Formula  Space group  System  Method  Remark  Result  observed
YGeBi  Cmcm  -  WC  -  computed E_gap 0.00 eV  -
2H-YCuO2  P63/mmc  -0.5% biaxial strain in the (0001) plane  r2SCAN  -  frequency of the lowest Γ-point optical mode (negative values denote imaginary frequencies) 38.65 1/cm; orientationally averaged electronic relative permittivity ε_r,∞ 4.647; long-wavelength index of refraction (isotropic average) 2.156; optical anisotropy Δn (n_e − n_o) -0.154  -
PdPt3Zn4  P4/mmm  -  N12  without LO-TO splitting  highest optical phonon frequency at Γ 216 1/cm  -
Hf2AuCu  P4/mmm  -  WC  -  formation energy per atom -0.29 eV/atom  -
BaMg2ZnGa  I4mm  -  r2SCAN  -  ρ_0 × λ (∥ c) 14.70 10⁻¹⁶ Ω m²  -
NaIn2I3  Immm  -1.5% biaxial strain in the (010) plane  PBEsol  without LO-TO splitting  highest optical phonon frequency at Γ 142 1/cm  -
2H-SiC  -  +0.75% biaxial strain in the (11-20) plane  DD-r2SCANH  -  computed E_gap 3.41 eV  unstrained SiC (2H, P63mc): band gap 3.33 eV (indirect)
MgSc2C  R-3m  on the lattice of MgSc2O  HSE06  -  computed E_gap 0.00 eV  -
Cu5Ag  P2/m  -  r2SCAN  -  electronic DOS in a window of about ±0.4 eV centered on the Fermi energy 0.294 states/eV per atom; highest Gamma-point phonon wavenumber of the calculated cell 245.6 1/cm  -
In2AlPSb2  Cm  at 1 GPa  r2SCAN  -  mean atomic volume 29.2 Å³ per atom  -
SrMgAu2Ge2  P-3m1  -  r2SCAN  -  formation energy per atom -0.55 eV/atom  -
FePt2Mn  C2/m  -  PBEsol  -  mean atomic volume 13.7 Å³ per atom  -
TaNi6In  P4/mmm  -  r2SCAN  -  formation energy per atom -0.24 eV/atom  -
Fr3CsAt4  Im-3m  -  HSE06  -  longitudinal wave velocity of the polycrystalline aggregate 1.655 km/s; v_t (polycrystal) 0.946 km/s; Debye temperature (elastic) 82.28 K  -
TiMnTe4  P-3m1  -  rVV10  -  mean atomic volume 27.3 Å³ per atom  -
Pd  Fm-3m  +0.8% uniaxial strain along [111]  r2SCAN  -  ρ_ph(300 K) in the ab plane 9.461 μΩ cm; e-ph resistivity at 300 K (I ∥ c) 9.767 μΩ cm; electron-phonon coupling strength λ 0.387; conduction-electron mean free path at 300 K 7.733 nm  unstrained Pd (Fm-3m): resistivity 10.7 μΩ cm (99.9% purity), resistivity 10.8 μΩ cm (293 K)
Hg4ZnSe4Te  Imm2  -  PBEsol  -  mean atomic volume 28.6 Å³ per atom  -
Pb6S2Se3Te  P2/m  -  MACE-MPA-0 (machine-learned potential)  -  mean atomic volume 30.1 Å³ per atom  -
La2NiPd  P4/mmm  -  PBEsol  doubtful  avg. Fermi velocity v_F 3.934 10⁵ m/s  -
BNbO4  I-4  -  PBEsol  -  bulk modulus 124 GPa  -
SrBi2O6  P-31m  -  MACE-MPA-0 (machine-learned potential)  -  mean atomic volume 16.8 Å³ per atom  volume 15.77 Å³/atom (diffraction)
ordered Zn0.8Hg0.2O  I4/m  -  MACE-MPA-0 (machine-learned potential)  -  elastic stiffness c44 58.20 GPa; isotropic Poisson ratio (VRH) 0.365; longitudinal wave velocity of the polycrystalline aggregate 4.880 km/s; v_t (polycrystal) 2.249 km/s; Debye temperature (elastic) 336.8 K  -
PbSi4O9  C2  -  r2SCAN  -  frequency of the lowest Γ-point optical mode (negative values denote imaginary frequencies) 56.51 1/cm  -
HfNb2N3  P-6m2  -  LDA  -  electronic DOS in a window of about ±0.4 eV centered on the Fermi energy 0.276 states/eV per atom  -
YGaF6  Fm-3m  -2% biaxial strain in the (001) plane  PBEsol  -  total (electronic + ionic) dielectric constant 6.3  -
CaIrP  P-6m2  -  PET-OMat-S (machine-learned potential)  without LO-TO splitting  highest optical phonon frequency at Γ 382 1/cm  -
Ta5Mn  P4/mmm  -  SevenNet-l3i5 (machine-learned potential)  -  formation energy per atom -0.03 eV/atom  -
Ta4Mo  P-1  -  LAK  -  electronic DOS in a window of about ±0.4 eV centered on the Fermi energy 0.893 states/eV per atom  -
Rb3LuBrCl5  P1  -  r2SCAN  -  total (electronic + ionic) dielectric constant 6.5  -
CaGeIn4S8  R3m  -  TM  doubtful: it includes the strain energy of another functional's geometry  formation energy per atom -0.77 eV/atom  -
YCuSe2  R-3m  -  HSE06  -  computed E_gap 2.62 eV  -
W4GaGe  P4/mmm  -  LDA  doubtful: it includes the strain energy of another functional's geometry  formation energy per atom 0.18 eV/atom  -